Simulation summary

Crystal  Symmetry  System  Functional  Remark  Result  measured
intermetallic Sc$_{4}$Ag$_{2}$MgCu  Amm2  superlattice with a 1 + 1 repeat  DFT-PBEsol  -  density of states within about 0.4 eV of the Fermi level 0.938 states/eV per atom  -
intermetallic Hf$_{2}$CoPd  Amm2  -  OFR2  -  density of states within about 0.4 eV of the Fermi level 0.728 states/eV per atom  -
AlInB$_{4}$ (aluminum indium boride)  Pmma  superlattice with a 2 + 2 repeat  DFT-PBEsol  -  density of states within about 0.4 eV of the Fermi level 0.164 states/eV per atom; shear modulus (Hill average) 78.44 GPa; Young's modulus (Hill average) 203.2 GPa; Poisson's ratio (Hill average) 0.295; longitudinal speed of sound in a polycrystal 7.249 km/s; transverse speed of sound in a polycrystal 3.905 km/s  -
L12 TaRh3  Pm-3m  -  OFR2  -  density of states within about 0.4 eV of the Fermi level 0.588 states/eV per atom  -
In$_{4}$AlBP$_{2}$Bi$_{4}$  C222  superlattice with a 2 + 2 repeat  DFT-PBEsol  -  density of states within about 0.4 eV of the Fermi level 0.130 states/eV per atom  -
Hf$_{6}$Ge$_{2}$N  P$\bar{3}$1m  -  HLE17  -  density of states within about 0.4 eV of the Fermi level 0.766 states/eV per atom  -
Ba2AgIrS4  C2/m  1 + 1 superlattice  TM  -  density of states within about 0.4 eV of the Fermi level 0.781 states/eV per atom  -
intermetallic TiTcNiAl  F$\bar{4}$3m  -  DFT-r2SCAN  doubtful: the average over energy may be far from the value at the Fermi level itself, and can even change the other way  density of states within about 0.4 eV of the Fermi level 0.292 states/eV per atom  -
intermetallic Pt$_{2}$Ag  P$\bar{3}$m1  -  DFT-HSE06  -  density of states within about 0.4 eV of the Fermi level 0.639 states/eV per atom; shear modulus (Hill average) 60.31 GPa; Young's modulus (Hill average) 164.5 GPa; elastic constant C11 372.9 GPa; elastic constant C12 155.9 GPa; elastic constant C13 125.4 GPa  -
Ba2PtCuBi2  P-6m2  -  DFT-r2SCAN  -  density of states within about 0.4 eV of the Fermi level 0.466 states/eV per atom  -
MoRuSi (molybdenum ruthenium silicide)  P$\bar{6}$m2  -  DFT-HSE06  -  density of states within about 0.4 eV of the Fermi level 0.316 states/eV per atom  -
NaLiTi2S4  P2/m  1 + 1 superlattice  DFT-r2SCAN  -  density of states within about 0.4 eV of the Fermi level 0.537 states/eV per atom  -
MnCoSi (manganese cobalt silicide)  P6$_{3}$/mmc  -  DFT-HSE06  -  density of states within about 0.4 eV of the Fermi level 0.230 states/eV per atom; spin polarisation near the Fermi level 2.32 %; largest spin moment on one atom 3.652 μB  MnCoSi (Pnma): ordered moment = 2.6 μB (for Mn, 4.2 K, neutron diffraction)
α-ZrSi  -  -  MS-PBEl  -  density of states within about 0.4 eV of the Fermi level 0.301 states/eV per atom  -
Ca2LiCdGa6  P-4m2  2 + 2 superlattice  HISS  -  density of states within about 0.4 eV of the Fermi level 0.223 states/eV per atom  -
TaNbN2  Pmma  3 + 3 superlattice  rev-vdW-DF2  -  density of states within about 0.4 eV of the Fermi level 0.192 states/eV per atom  -